Calculated properties

At the DFT-HSE06 level, monoclinic I6 Pb2 Pt1 (#12) shows a calculated VBM–CBM gap of 2.22 eV.

At the DD-r2SCANH level, rhombohedral H7 P3 Si4 (#146) shows a calculated VBM–CBM gap of 4.72 eV.

According to DFT-HSE06, monoclinic Br2 Pt1 (#12) has a calculated VBM–CBM gap of 1.85 eV.

At the DD-r2SCANH with spin-orbit coupling level, tetragonal B1 Cu1 S2 (#122) shows a calculated VBM–CBM gap of 2.80 eV. Experimentally, it has an optical gap of 3.61 eV (at an unstated temperature, by diffuse reflectance, on a powder).